crystal  symmetry  system  lab value  theory  remark  atomic volume [Å³ per atom]
HfZr2O6  #139  at 1.5 GPa  -  PBE  -  11.0
CrF2  #14  -  volume 12.96 Å³/atom (diffraction)  SevenNet-0+D3(BJ) (machine-learned potential)  doubtful: it relaxed to a cell whose proportions differ from the given one's by over 8%  12.9
Hg2SSe  Cm  -  -  Stillinger-Weber (force field)  -  26.6
Sn2SSe  #123  +0.8% [100] uniaxial strain  -  SevenNet-0 (machine-learned potential)  -  26.5
MgCl2  #63  -  MgCl2 (P-3m1): volume 22.68 Å³/atom (diffraction)  PET-MAD-S 1.6+D3(BJ) (machine-learned potential)  -  25.3
Mo3ReS8  #44  -  -  GFN1-xTB (tight binding)  doubtful: it relaxed to a cell whose proportions differ from the given one's by over 8%  17.7
MgGeN2  #156  -0.8% [0001] uniaxial strain  -  PW91  -  12.5
TaTiB2  #166  -  -  MACE-MPA-0 (machine-learned potential)  -  11.8
Y2TiO5  Cmcm  -  -  MACE-MPA-0 (machine-learned potential)  -  14.9
TaNbRu5Co  #71  +3% [100] uniaxial strain  -  MACE-MPA-0 (machine-learned potential)  -  14.7
MgAu2C2  #164  -  -  revPBE  -  14.8
Hg4Te3Se  #215  +0.8% [110] uniaxial strain  -  Stillinger-Weber (force field)  -  32.3
LiInCl4  #166  at 4 GPa  -  PET-OMAD-S (machine-learned potential)  -  20.3
MgIn  #221  -  MgIn (P4/mmm): volume 23.03 Å³/atom (diffraction)  PBEsol  -  22.7
A7 Sb  -  ε_biax = -0.75% in the (10-10) plane  unstrained Sb (R-3m): volume 29.99 Å³/atom (78 K, diffraction)  PET-OMat-S (machine-learned potential)  -  31.8
LaNi4Cu  #187  +0.5% [0001] uniaxial strain  -  CHGNet 0.3.0 (machine-learned potential)  -  14.5
Ca2O  R-3m  -  -  vdW-DF-cx  -  20.9
YAl3N4  #6  -  -  PBEsol  -  12.2
Ga2SeS  #186  ε_biax = -1.5% in the (0001) plane  -  PBEsol+D3(BJ)  -  21.4
Ru2IrNi  #156  -  -  PBEsol  -  12.9
SrLaGaO4  #107  ε_biax = +0.75% in the (110) plane  -  PET-OMat-S+D3(BJ) (machine-learned potential)  -  13.5
CsKAs2F12  #2  -  -  PET-MAD-S 1.6 (machine-learned potential)  -  15.3
PtSi  P63/mmc  -  PtSi (Pnma): volume 14.95 Å³/atom (diffraction)  PET-OMat-S (machine-learned potential)  -  16.1
RbDyPdO3  Imm2  -  -  MACE-MPA-0 (machine-learned potential)  -  15.3